| Crystal | Symmetry | System | Functional | Result | experiment |
|---|---|---|---|---|---|
| 33R-SiC | - | ε_biax = +1.5% in the (0001) plane | PET-OMat-S (machine-learned potential) | volume 11 Å³ per atom | unstrained SiC (P3m1): volume 10.35 Å³/atom (diffraction) |
| Ga₄SnBi₂Se | I4̄2m, No. 121 | - | SevenNet-l3i5+D3(BJ) (machine-learned potential) | volume 30 Å³ per atom | - |
| wurtzite-stannite Cu₂CdGeS₄ | - | - | PET-OMat-S (machine-learned potential) | volume 20 Å³ per atom | volume 19.85 Å³/atom (diffraction) |
| BaCuZnAs₂ | I4̄m2, No. 119 | - | PBEsol | basal-plane ρλ 19.55 10⁻¹⁶ Ω m²; c-axis resistivity–mean free path product 19.99 10⁻¹⁶ Ω m²; VRH Poisson's ratio 0.311; longitudinal acoustic velocity (polycrystalline average) 3.821 km/s; aggregate shear-wave velocity VS 2.000 km/s; Debye temperature ΘD from the average sound velocity 242.0 K | - |